Calculations on CaY₂O₄ (Cmcm) with SevenNet-0 (machine-learned potential) yield a bulk elastic modulus of 110 GPa. Calculations on a (112̄0)-oriented Mg₂NiO₃ surface (P3̄m1) (4.5 Å film) with r2SCAN+rVV10 yield a magnetization M of 0.22 Bohr magnetons per atom. Calculations on the V(Sn)× defect (site 3 of 3) in AuCu₆Sn₅ (P6̄m2) (36-atom cell, from the pure elements) with DFT (r2SCAN) yield a formation energy E_f of 1.61 eV. Calculations on BaSr₃Au₂O (Immm) with DFT (r2SCAN) yield an E_f of -1.23 eV/atom. With hybrid DFT (HSE06), we obtain for a (112̄0)-oriented Ca₃N₂ surface (P3̄m1) (9.6 Å film) a theoretical electronic band gap of 1.31 eV. In experiments on bulk Ca3N2 (α, anti-bixbyite, Ia-3), the band gap is 1.55 eV. With hybrid DFT (HSE06), we obtain for the Sr(Rh)× defect (site 3 of 3) in Sr₂YRh₄Sb₃ (P4̄m2) (30-atom cell) (remark: doubtful: the average over energy may be far from the value at the Fermi level itself, and can even change the other way) a density of states within about 0.4 eV of the Fermi energy of 0.414 states/eV per atom. With PBEsol+DMFT, we obtain for the Ta(Mo) defect (site 1 of 2) in TiMo₂VS₈ (P3m1) (1 in 6) a largest screened d-shell local moment in the paramagnetic phase of 0.520 μ_B and a highest instantaneous on-site magnetic moment of the d electrons of 1.821 μ_B. Calculations on a (001) film of BaMgS2 (about 9 Å thick (on the ordered crystal's own axes), with Sr for the outermost Ba) with WC yield an IP of 4.47 eV. Calculations on Al₂CO (I4̄2d) with SevenNet-l3i5+D3(BJ) (machine-learned potential) yield an E_f of -1.30 eV/atom. With WC, we obtain for a (010)-oriented Sr₄Ca₃Zn₂ surface (C2/m) (4.2 Å film) a WF of 1.24 eV. With DFT (PBEsol), we obtain for a (100) film of Ta4Cr (about 7 Å thick ({210} on the underlying cubic axes), with V for the outermost Ta) a mean nearest-neighbour (NN) spacing of 2.573 Å, a thickness between the outermost atoms of 5.887 Å and a nearest-neighbour distance from a substitution site to the rest of the slab of 2.554 Å. Calculations on the (110) surface of Pd4Te (P-421c) (15.2 Å film) with hybrid DFT (HSE06) yield a WF of 4.83 eV. Calculations on the (110) surface of ZrAg2In (Fm-3m) (4.7 Å film) with hybrid DFT (HSE06) (remark: doubtful: it includes the strain energy of another functional's geometry) yield an E_surf of 1.05 J/m². With r2SCAN+SOC, we obtain for a (100)-oriented Zn₆S₅Se surface (C2) (11.5 Å film) (remark: doubtful: it includes the strain energy of another functional's geometry) an E_surf of 0.54 J/m². Calculations on the Si(Ga) defect in MnGaGe (P4/nmm) (1 in 8) with r2SCAN+rVV10 yield a density of states within about 0.4 eV of the Fermi energy of 0.456 states/eV per atom, a spin polarization near the Fermi level of -19.39 %, a total spin magnetic moment of the cell of 24.44 μ_B and a maximum local spin moment of 3.332 μ_B. With hybrid DFT (HSE06), we obtain for the Mg(Al)× defect in MgAg₆Al (P4/mmm) (32-atom cell) a density of states within about 0.4 eV of the Fermi energy of 0.244 states/eV per atom. With PBEsol+DMFT, we obtain for a (010) film of Ti4In (about 8 Å thick ({001} on the underlying tetragonal axes), with Al for the outermost In) a largest screened d-shell local moment in the paramagnetic phase of 0.556 μ_B, a highest instantaneous on-site magnetic moment of the d electrons of 1.789 μ_B and a m*/m_band of 1.323. With GAM, we obtain for the V(Cu)× defect in a sheet of CuGeO₃ (30-atom cell) (remark: not the ground state; doubtful) a WF of 6.84 eV. With hybrid DFT (HSE06), we obtain for Sc₇RuN₈ (P4/mmm) (far pair) a density of states within about 0.4 eV of the Fermi energy of 0.077 states/eV per atom, a spin polarization near the Fermi level of -89.82 %, a total spin magnetic moment of the cell of 2 μ_B and a maximum local spin moment of 0.759 μ_B. With DFT (PBEsol), we obtain for the V(Sr)× defect in Sr₃Nb₄O₁₂ (Im3̄) (38-atom cell, from the pure elements) (remark: doubtful) a formation energy E_f of 3.79 eV. With vdW-DF-C09, we obtain for a (110)-oriented Ti₄MoCo₃ surface (P4/mmm) (10.7 Å film) a density of states within about 0.2 eV of the Fermi energy of 0.832 states/eV per atom. Calculations on the Pt(Ni) defect in SrNi₂F₆ (P3̄1m) (1 in 6) with r2SCAN+rVV10 yield a total spin magnetic moment of the cell of 8 μ_B and a maximum local spin moment of 1.756 μ_B. With DFT (PBEsol), we obtain for Y6AsPSb4 (Cmmm) a transverse sound velocity vt of the polycrystalline aggregate of 2.691 km/s and a Debye temperature from elastic constants of 297.7 K. Calculations on Tl substituting for Ga in MgGa2SnAs4 (I-42m) (1 in 8) with vdW-DF-cx (remark: doubtful: it includes the strain energy of another functional's geometry) yield a ΔE_sub of 1.02 eV. Calculations on a (110)-oriented ScIrBi surface (F4̄3m) (9.0 Å film) with DFT (LDA) yield a density of states within about 0.2 eV of the Fermi energy of 0.818 states/eV per atom. Calculations on the Ca(Sr) defect (9-fold site) in SrGe₂ (Pnma) (1 in 8) with DFT (PBEsol) yield a ΔE_sub of 0.09 eV. Calculations on La₁₂AgAu₂Zn₆Al₃ (C2) with DFT (r2SCAN) yield an average distance d_avg from Ag to the 8 nearest atoms of 3.293 Å and an average distance d_avg from Au to the 8 nearest atoms of 3.242 Å. With DFT (PBEsol), we obtain for Co₆Pd₂Ni (C2/m) a theoretical electronic band gap of 0.00 eV. Calculations on V₂W (P3̄m1) with DFT (r2SCAN) yield a cell parameter a of 4.262 Å, a cell parameter along the c axis of 2.695 Å, a density ρ of 11.19 g/cc, a mean nearest-neighbour (NN) spacing of 2.613 Å and a min. internuclear distance of 2.613 Å. Calculations on the Zr(Te)× defect in a sheet of ZrTe (36-atom cell) with r2SCAN+D3(BJ)-ATM (remark: doubtful) yield a total spin magnetic moment of the cell of 2.001 μ_B. With DFT (PBEsol), we obtain for the Sr(Ta) defect in M-YTaO₄ (1 in 4) a theoretical largest energy gap near the Fermi level of 3.067 eV and a theoretical E_gap (HOMO-LUMO) of 0.000 eV. As measured, undoped YTaO4 (C2/c) has an optical gap of 5.0 eV (single crystal, absorption edge from Tauc plots of polarized transmittance). With PBEsol+SOC, we obtain for the (100) surface of UBi2 (P4/nmm) (11.0 Å film) (remark: not the ground state; doubtful: the cells may differ in a second way, such as a distortion that only some of them made, so their differences needn't come from the stated change) a WF of 3.86 eV.